Calculated properties

Calculations on the (010) surface of Nb8Fe in Fmmm (4.8 Å film) with HSE06 yield a work function of 3.85 eV. Experiment gives Ti3Ir (Pm-3n) a band gap of 0 eV (a metal, no gap). Calculations on Ti3Ir in Immm with r2SCAN+SOC yield a calculated band gap of 0.00 eV. Calculations on rhombohedral CrIn2ScO6 in R3 with HSE06 yield a lattice constant a of 5.316 Å, a lattice constant c of 14.16 Å, a density of 6.072 g/cm³, a mean distance to the nearest neighbour of 2.034 Å and a mean distance from In to its 6 nearest neighbours of 2.192 Å. With MS-PBEl, we obtain for the (100) surface of ThOsSi3 in I4mm (12.6 Å film) (remark: doubtful: it includes the strain energy of another functional's geometry) a surface energy of 1.60 J/m2. Calculations on Sn incorporated on the Ga sublattice in tetragonal GaTaSc in P4/nmm (1 in 8) with MS1 yield a density of states within about 0.4 eV of the Fermi level of 0.637 states/eV per atom. With HSE06, we obtain for orthorhombic Ta2CuO6 in Imm2 a net moment of 0.11 μB/atom. With r2SCAN, we obtain for Ag incorporated on the Mo sublattice in orthorhombic MoP2 in Cmc2_1 (12.5% Ag) a density of states within about 0.4 eV of the Fermi level of 0.264 states/eV per atom. Calculations on orthorhombic Ni4Co5Mn in Pmmm with HSE06 yield a calculated band gap of 0.00 eV. Calculations on hexagonal NpI3 in P6_3/m with LDA+U (remark: not the ground state) yield a net moment of 1.00 μB/atom. Calculations on Mn incorporated on the Sn sublattice in LiNbO3-type SnZnO3 in R3c (1 in 8) with r2SCAN+rVV10 yield a net spin moment of the cell of 3 μB and a largest spin moment on one atom of 2.694 μB. Calculations on rhombohedral PbLi2F6 in R3 with HISS yield a calculated gap between filled and empty levels of 6.462 eV. Calculations on orthorhombic AgCs2As in Cmcm with SCAN+rVV10 yield a calculated widest gap near the Fermi level of 1.261 eV and a calculated gap between filled and empty levels of 1.261 eV. With optPBE-vdW, we obtain for tetragonal CoRhTi4 in P4/mmm a density of states within about 0.4 eV of the Fermi level of 0.868 states/eV per atom. With PBEsol, we obtain for a slab model of the (100) surface of AlPt8 (about 8 Å thick ({110} on the underlying cubic axes), with Ni for the outermost Pt) a work function of 4.54 eV. With r2SCAN+D3(BJ)+SOC, we obtain for In incorporated on the Cd sublattice (site 3 of 3) in monoclinic Zn4HgCd3S8 in Pm (1 in 6) a substitution energy of 0.98 eV. With r2SCAN, we obtain for Li2PbGeCl6 in R3 a calculated band gap of 4.12 eV. Calculations on Ni incorporated on the Al sublattice in rhombohedral AlLaO3 (25% Ni) with LDA+U yield a net spin moment of the cell of 1 μB and a largest spin moment on one atom of 1.194 μB. Calculations on the (11-20) surface of SrRh2O6 in P-31m (7.8 Å film) with r2SCAN+D3(BJ)-ATM yield a calculated band gap of 0.00 eV. Calculations on a neutral Y-site vacancy in tetragonal Zn2Ru2YC in P4/mmm (24-atom cell) with r2SCAN yield a largest shift of a host atom of 0.204 Å. With r2SCAN, we obtain for a neutral interstitial N atom in orthorhombic In3RhMg2 in Pmma (24-atom cell) a largest shift of a host atom of 0.189 Å. With MS-B86bl, we obtain for Ba2Al in C2/m a density of states within about 0.2 eV of the Fermi level of 1.245 states/eV per atom. With rVV10, we obtain for hexagonal W2Se3Te in P-6m2 a calculated widest gap near the Fermi level of 0.741 eV and a calculated gap between filled and empty levels of 0.741 eV. With r2SCAN, we obtain for monoclinic CuBa2Si2O7 a largest spin moment on one atom of 0.689 μB. With PBEsol, we obtain for the (001) surface of Nb2Co7 in C2/m (5.8 Å film) a calculated band gap of 0.00 eV. Calculations on Cu incorporated on the Ni sublattice (site 3 of 3) in hexagonal Ni7Nb in P-6m2 (1 in 21) with HSE06 yield a substitution energy of 0.08 eV. Calculations on tetragonal AgLi2PSe4 in I-42m with r2SCAN yield a hole mass (harmonic mean over directions) of 0.958 m_e, a median energy of the optical transitions of 5.285 eV and an energy of mixing from Li3PSe4 and Ag3PSe4 in the I-42m structure of -9.792 meV/atom. With r2SCAN, we obtain for Y incorporated on the Ti sublattice in tetragonal TiSrO3 in I4/mcm (1 in 8) a substitution energy of 3.05 eV. With PET-OMat-S (machine-learned potential), we obtain for tetragonal Zr2HfCN2 in I4/mmm an energy of formation of -1.58 eV/atom. With HSE12s, we obtain for a tetragonal Au2PtMg3(110) slab in P4/mmm (4.5 Å film) (remark: doubtful: it includes the strain energy of another functional's geometry) a surface energy of 0.99 J/m2. Calculations on Co incorporated on the Ni sublattice in tetragonal GaNi2O4 in I4_1/amd (1 in 8) with AM05 yield a density of states within about 0.4 eV of the Fermi level of 0.530 states/eV per atom, a spin polarisation near the Fermi level of 47.70 %, a net spin moment of the cell of 11 μB and a largest spin moment on one atom of 1.265 μB. With HSE06, we obtain for the (110) surface of NbWMo3 in I4mm (4.5 Å film) (remark: doubtful: it includes the strain energy of another functional's geometry) a surface energy of 3.16 J/m2. Calculations on a neutral Hf-on-Te antisite defect in tetragonal NbHf2Te2 in I4/mmm (25-atom cell) with rev-vdW-DF2 yield a density of states within about 0.4 eV of the Fermi level of 0.588 states/eV per atom.